Computed values

At the r2SCAN+rVV10 level, Hg$_2$CuAsS$_4$ (space group Cm) shows a calculated bandgap of 1.2 eV.
At the r2SCAN+rVV10 level, Rb3YCl6 (space group Fm-3m) shows a calculated bandgap of 5.3 eV.
At the HSE06 level, PbAs$_2$O$_6$ (space group P$\bar{3}$1m) shows a calculated bandgap of 3.8 eV.
According to r2SCAN, Sn$_4$Ir$_4$Ba$_3$ (space group I$\bar{4}$3m) has a calculated bandgap of 0.0 eV.
According to HSE06, TlBr (space group Cmcm) has a calculated bandgap of 2.7 eV. As measured, TlBr (cubic, Pm-3m) has a band gap of 2.68 eV (298 K).
According to an optimally tuned hybrid, orthorhombic CaTiO3 (space group Pnma) has a calculated bandgap of 4.2 eV. When it is measured, the band gap is 3.6 eV (approximate).
According to evGW0, CaAl$_2$O$_7$B$_2$ (space group R$\bar{3}$c) has a calculated bandgap of 8.7 eV.
At the HSE06 level, LaLuO$_3$ (lanthanum lutetium oxide) (space group P3m1) shows a calculated bandgap of 5.7 eV. In experiments on LaLuO3 (Pnma), the optical gap is 5.6 eV (at an unstated temperature, on a single crystal).
According to GW (G0W0@r2SCAN), SiBO$_3$F (space group R3) (start: r²SCAN) has a calculated bandgap of 11.1 eV.
According to HSE06, MoSCl (space group F$\bar{4}$3m) has a calculated bandgap of 1.9 eV.
At the G0W0 with spin-orbit coupling level, LiSr3SbO6 (space group R-3c) shows a calculated bandgap of 5.9 eV.
At the r2SCAN level, SmMg4Tl5 (space group P4/m) (remark: 4f levels left out) shows a calculated bandgap of 0.0 eV.